As measured, unstrained WN2 (R-3m) has a volume of 13.18 Å³/atom (diffraction). Calculations on tungsten dinitride (space group P-6m2, No. 187) (under uniaxial strain of +2% in the [1-100] direction) with DFT-PBE yield a volume of 10 Å³ per atom. With DFT-PBE, we obtain for BeCd2ZnSe4 (space group Pm, No. 6) (under biaxial strain of +0.75% in the (100) plane) a lattice constant a of 6.796 Å, a lattice constant b of 4.119 Å, a lattice constant c of 7.140 Å, a density of 5.110 g/cm³, a mean distance to the nearest neighbour of 2.423 Å and a shortest distance from Cd to its first shell of neighbours of 2.613 Å. With DFT-PBEsol, we obtain for barium aluminum tantalate (space group P4/mmm, No. 123) a density of 7.561 g/cm³, a mean distance to the nearest neighbour of 2.127 Å, a lattice constant a of 3.992 Å, a lattice constant c of 7.972 Å and a mean distance from the Al site to its 6 nearest neighbours of 2.002 Å. Calculations on SnCdSeTe (space group Pmm2) with DFT-PBEsol yield a density of states within about 0.2 eV of the Fermi level of 0.144 states/eV per atom, a shear modulus (Hill average) of 20.20 GPa, a Young's modulus (Hill average) of 51.26 GPa, a Poisson's ratio (Hill average) of 0.269, a longitudinal speed of sound in a polycrystal of 3.118 km/s and a transverse speed of sound in a polycrystal of 1.754 km/s. With DFT-PBEsol, we obtain for ordered Hf0.75Ti0.25O2 (space group Amm2, No. 38) (remark: doubtful) a hole mass (harmonic mean over directions) of 1.538 m_e. With GFN1-xTB (tight binding), we obtain for Si2GeSn (space group Pmm2) (+3% biaxial strain in the (001) plane) a volume of 25 Å³ per atom. Calculations on ordered InTe0.5S0.5 (space group R-3m, No. 166) with PET-OMat-S (machine-learned potential) yield a lowest optical phonon at the zone centre (negative if imaginary) of 15.57 cm⁻¹. With DFT (LDA), we obtain for Al4P2AsSb (space group P-42m) an elastic Debye temperature of 414.8 K. With SevenNet-l3i5 (machine-learned potential), we obtain for cubic double perovskite ScPb2SbO6 an energy of formation of -1.9 eV per atom. With HSE06@PBE, we obtain for ZrSi5N8 (space group I-4, No. 82) a computed band gap of 4.7 eV. Calculations on Ba2TiPbO6 (space group Fm-3m) with revTPSS (remark: doubtful: it includes the strain energy of another functional's geometry) yield an energy of formation of -2.4 eV per atom. With PET-OMAD-S (machine-learned potential), we obtain for ordered YGaAl0.5In0.5N3 (space group P1, No. 1) (under uniaxial strain of -0.75% in the [001] direction) a volume of 14 Å³ per atom. With DFT-PBE, we obtain for Sn3SiO8 (space group Cmmm) an energy relative to the Immm order of -13.31 meV/atom. Calculations on ordered Si0.5Sn0.5 (space group R-3m, No. 166) with GFN1-xTB (tight binding) yield a bulk modulus of 53 GPa. With DFT-PBEsol, we obtain for ordered RbCuCl1.5Br1.5 (space group Cm, No. 8) (in the unit cell of Cs2Cu2Cl3Br3) (remark: doubtful) a net moment of 0.0 μB per atom. With DFT-PBEsol, we obtain for Mo2W3 (space group C2/m) a volume of 16 Å³ per atom. In experiments on unstrained NbPd3 (D022, I4/mmm), a = 3.895, c = 7.913 Å. Calculations on D022 NbPd3 (space group I4/mmm) (-0.8% biaxial strain in the (100) plane) with DFT-r2SCAN yield a lattice constant c of 7.965 Å, a density of 11.25 g/cm³, a mean distance to the nearest neighbour of 2.764 Å, a shortest distance from Nb to its first shell of neighbours of 2.764 Å, a longest distance from Nb to its first shell of neighbours of 2.807 Å and a strain normal to the (100) plane of 1.029 %. Calculations on GeSSe (space group P3m1, No. 156) with r2SCAN+rVV10 yield a computed smallest direct gap of 1.063 eV. Calculations on ordered Sn0.125Si0.875C (space group Pm, No. 6) with DFT-PBE yield a volume of 11 Å³ per atom. With vdW-DF-cx, we obtain for Co3Cu (space group P4/mmm) a density of states within about 0.2 eV of the Fermi level of 1.122 states/eV per atom, a mean Fermi velocity of 2.801 10⁵ m/s, a spin polarisation near the Fermi level of -69.89 % and a largest spin moment on one atom of 1.536 μB. Calculations on ordered MoS0.25Se0.25Te1.5 (space group P3m1, No. 156) (under uniaxial strain of +0.75% in the [11-20] direction) with rev-vdW-DF2 yield a volume of 24 Å³ per atom. Calculations on magnesium metastannate (space group R3m, No. 160) (under biaxial strain of +1% in the (0001) plane) with rev-vdW-DF2 yield a lowest optical phonon at the zone centre (negative if imaginary) of 39.88 cm⁻¹. Calculations on TaNb2C3 (space group P-6m2, No. 187) with DFT-PBE yield a volume of 12 Å³ per atom. Calculations on Ta2W3Re (space group Cmm2, No. 35) with optB88-vdW yield a computed band gap of 0.0 eV.